Calculated properties

- BaMnF4 in Cmc21: LDA incompressibility 63 GPa
- cubic BAs in F-43m: rev-vdW-DF2 incompressibility 133 GPa [experimental value: bulk modulus 148 GPa (cubic)]
- B4C in Cm: revTPSS incompressibility 242 GPa [experimental value: B4C (R-3m): bulk modulus 255 GPa]
- TlCl in Pm-3m: r2SCAN0 incompressibility 28 GPa [experimental value: bulk modulus 23.63 GPa (CsCl type, single crystal, 298 K, adiabatic, ultrasonic pulse)]
- rock-salt SrO in Fm-3m: r2SCAN+D3 incompressibility 97 GPa [experimental value: bulk modulus 88 GPa (ultrasonic pulse-echo)]
- NaCrSi2O6 in C2/c: SCAN incompressibility 137 GPa [experimental value: bulk modulus 134 GPa (with a fitted pressure derivative of 2.0, by high-pressure x-ray diffraction, on a single crystal)]
- hexagonal close-packed Tc: BLYP incompressibility 264 GPa [experimental value: bulk modulus 281 GPa (hcp, polycrystal, 298 K)]
- MgCr2O4 in Cmcm: revTPSS incompressibility 197 GPa [experimental value: bulk modulus 185.4 GPa (with its pressure derivative fixed at 4, by x-ray diffraction under pressure)]
- AlO(OH) in Pmn21: revPBE+D3 incompressibility 167 GPa [experimental value: bulk modulus 162.9 GPa (single crystal, Brillouin scattering)]
- reedmergnerite (NaSi3BO8): vdW-DF-cx, Reuss's bound, as under hydrostatic pressure incompressibility 65 GPa [experimental value: bulk modulus 69 GPa (reedmergnerite, single crystal, high-pressure X-ray diffraction)]
- Ca2CuO3 in Immm: AM05, Reuss's bound, as under hydrostatic pressure incompressibility 113 GPa
- cubic perovskite RbCaF3: r²SCAN incompressibility 55 GPa [experimental value: bulk modulus 50.33 GPa (perovskite, 298 K, adiabatic, ultrasonic pulse)]
- alpha-La: LAK incompressibility 24 GPa [experimental value: bulk modulus 27.9 GPa (α, dhcp)]
- RhAs3 in Im-3: BEEF-vdW incompressibility 105 GPa [experimental value: bulk modulus 130 GPa (skutterudite)]
- Cs2HgCl4 in Pnma: r2SCAN+D3, Reuss's bound, as under hydrostatic pressure incompressibility 11 GPa
- B1 HfC: r2SCAN0 incompressibility 253 GPa [experimental value: bulk modulus 241 GPa (298 K)]